When the (10-10) surface of K2Mg2Si2O7 (P-31m) (4.4 Å film) is calculated with sX-LDA, the calculated lowest direct bandgap is 4.505 eV.

When the (001) surface of Cs2HgF4 (I4/mmm) (7.1 Å film) is calculated with HSE06, the calculated lowest direct bandgap is 5.322 eV.

When the (11-20) surface plane of yttrium copper silicide YCuSi (No. 194) (4.1 Å film) is calculated with HSE06, the calculated lowest direct bandgap is 0.744 eV.

We ran HSE06 on Al4InN2P3(11-20) surface (No. 160) (5.5 Å film) and found that its calculated lowest direct bandgap is 1.513 eV.

When Bi2SSe2 (Pnma) is calculated with HSE06, the calculated lowest direct bandgap is 1.666 eV.

We ran HSE06 on the (110) surface plane of cesium palladium chloride CsPdCl3 (No. 72) (8.3 Å film) and found that its calculated lowest direct bandgap is 3.025 eV.

We ran HSE06 on a slab cut parallel to the (10-11) plane of silica (about 14 Å thick, with Se for the outermost O) and found that its calculated lowest direct bandgap is 2.523 eV.

We ran HISS+SOC on Sn2Pb2S3Se (No. 99) and found that its calculated lowest direct bandgap is 0.267 eV.

When the (11-20) surface of delafossite ScCuO2 (R-3m) (9.6 Å film) is calculated with LDA, the calculated lowest direct bandgap is 2.407 eV. In experiments on bulk ScCuO2 (3-layer polytype, R-3m), the optical gap is 3.88 eV (powder, UV-vis absorption spectra).

When Ga4N3P(11-20) surface (No. 160) (6.7 Å film) is calculated with HSE06, the calculated lowest direct bandgap is 1.797 eV.

When an atomically thin sheet of strontium thorium bromide SrThBr6 (No. 51) (2 layers) is calculated with HSE06+D3(BJ), the calculated lowest direct bandgap is 3.793 eV and the hole conductivity effective mass (directional harmonic mean) is 1.037 m_0.

We ran HSE06 on lithium niobite(11-20) surface (No. 160) (10.1 Å film) and found that its calculated lowest direct bandgap is 1.008 eV.

When the (110) surface of Mg2SeTe (I-42d) (17.5 Å film) is calculated with PBEsol, the calculated lowest direct bandgap is 2.434 eV.

We ran HISS+SOC on Pb4SnS3Se2 (Imm2) and found that its calculated lowest direct bandgap is 0.230 eV.

When ordered In0.5Ga0.5As(110) surface (No. 122) (8.3 Å film) is calculated with HSEsol, the calculated lowest direct bandgap is 1.641 eV. Experimentally, In0.5Ga0.5As (alloy, F-43m) has a band gap of 0.72 eV (polycrystal, 300 K, direct, n = 5e16 to 2.5e18 cm-3, photoconductivity).

When the (100) surface plane of Ca2CdBi2 intermetallic (No. 36) (4.7 Å film) is calculated with HSE06, the calculated lowest direct bandgap is 1.110 eV.

We ran HISS on Al2Ga3P4Sb(010) surface (No. 8) (7.9 Å film) and found that its calculated lowest direct bandgap is 2.229 eV.

When HgSnSe (P3m1) is calculated with HSE06, the calculated lowest direct bandgap is 1.085 eV.

When cubic double perovskite BYNO(110) surface (5.9 Å film) is calculated with HSE06@PBE, the calculated lowest direct bandgap is 3.725 eV. In experiments on bulk Ba2YNbO6 (Fm-3m), the band gap is 3.8 eV (powder, diffuse reflectance).

When zinc indium sulfide (No. 160) is calculated with v2-sregTM, the calculated lowest direct bandgap is 0.445 eV. In the lab, ZnIn2S4 (P63mc) shows a band gap of 2.46 eV (powder, diffuse reflectance).

When the lead tin selenide Pb3SnSe4 (No. 12) is calculated with LDA (remark: doubtful: the gap is so narrow that the bands may be crossed or inverted), the calculated lowest direct bandgap is 0.025 eV.

When the (110) surface of KAlTi2O6 (C2/c) (13.5 Å film) is calculated with PBEsol, the calculated lowest direct bandgap is 3.920 eV.

When the strontium magnesium bismuth iodide SrMgBiI (No. 166) is calculated with HSE06+D3, the calculated lowest direct bandgap is 1.977 eV.

When ordered InP0.5As0.5(100) surface (No. 29) (7.3 Å film) is calculated with HSEsol, the calculated lowest direct bandgap is 1.886 eV.

We ran r2SCAN+D4 on AlGa2BAs4(11-20) surface (No. 160) (9.6 Å film) and found that its calculated lowest direct bandgap is 1.149 eV.

We ran HSEsol on an atomically thin sheet of Zr3SSe5 (No. 157) (1 layer) and found that its calculated lowest direct bandgap is 1.935 eV.

When calcium nitride(11-20) surface (No. 164) (5.8 Å film) is calculated with HSE06, the calculated lowest direct bandgap is 1.274 eV. In experiments on bulk Ca3N2 (α, anti-bixbyite, Ia-3), the band gap is 1.55 eV.

We ran LDA on Al2In2PSb3 (No. 8) (remark: doubtful: the gap is so narrow that the bands may be crossed or inverted) and found that its calculated lowest direct bandgap is 0.115 eV.

We ran HSEsol on silver antimony sulfide(001) surface (No. 13) (10.8 Å film) and found that its calculated lowest direct bandgap is 2.043 eV. When bulk AgSbS2 (miargyrite, monoclinic, Cc) is measured, the band gap is 1.72 eV (powder, diffuse reflectance spectroscopy).

When the (11-20) surface plane of titanium iron antimonide Ti2Fe3Sb2 (No. 160) (10.4 Å film) is calculated with HSE06, the calculated lowest direct bandgap is 0.569 eV.

When InZnNO(010) surface (No. 26) (5.8 Å film) is calculated with HISS+SOC (remark: doubtful: the cells may differ in a second way, such as a distortion that only some of them made, so their differences needn't come from the stated change), the calculated lowest direct bandgap is 2.651 eV.

We ran r2SCAN on the (010) surface of Li5NBr2 (Immm) (14.9 Å film) and found that its calculated lowest direct bandgap is 1.750 eV.